Simulation summary

A (100)-oriented slab of CdBa2B2O6 (about 8 Å thick, with Ca for the outermost Ba) was studied in PBEsol+SOC, where its calculated smallest direct gap equals 2.519 eV. Within HSE06, the (001) surface of BaCdO2 (space group Pnma) (17.9 Å film) is found to have a calculated smallest direct gap of 2.562 eV. Within HSE06, CdBe4Te5(100) (space group I-4m2) (4.1 Å film) is found to have a calculated smallest direct gap of 2.910 eV. Within HSE06, Pb3SeTe2 (space group C2/c) is found to have a calculated smallest direct gap of 1.043 eV. SnHf2Se5Te (space group Cm) was studied in HSE06+D3, where its calculated smallest direct gap equals 1.255 eV. Ga4InP2Sb3(11-20) (space group R3m) (6.3 Å film) was studied in HSE06, where its calculated smallest direct gap equals 0.953 eV. Within HISS, Zn2Hg2CdSe5(010) (space group Imm2) (6.3 Å film) is found to have a calculated smallest direct gap of 2.034 eV. Within HSE06, Cd2Pb2S3Te(010) (space group Cm) (6.1 Å film) (remark: doubtful: the cells may differ in a second way, such as a distortion that only some of them made, so their differences needn't come from the stated change) is found to have a calculated smallest direct gap of 2.350 eV. Within SOGGA, InAgGeO4(100) (space group I-4) (13.5 Å film) is found to have a calculated smallest direct gap of 0.833 eV. Within LDA, GaBNP(11-20) (space group P3m1) (6.4 Å film) is found to have a calculated smallest direct gap of 1.476 eV. Within PBEsol, ordered In0.75Ga0.25P(100) (space group I-42m) (5.8 Å film) is found to have a calculated smallest direct gap of 0.999 eV. In the lab, In0.75Ga0.25P (P63mc) shows a band gap of 1.6 eV (nanostructure, 10 K, photoluminescence assigned to band-to-band emission). Within HSEsol, SnF3 (space group Fm-3m) is found to have a calculated smallest direct gap of 4.881 eV. Within r²SCAN, a 2D sheet of Ag2TeI6 (space group P-31m) (2 layers) is found to have a calculated smallest direct gap of 1.738 eV. KRb2At3 (space group P-3m1) was studied in HSE06, where its calculated smallest direct gap equals 3.850 eV. Within r²SCAN, RbC(010) (space group Pnma) (9.4 Å film) is found to have a calculated smallest direct gap of 2.624 eV. CsHSe(11-20) (space group R3m) (14.0 Å film) was studied in sX-LDA, where its calculated smallest direct gap equals 3.155 eV.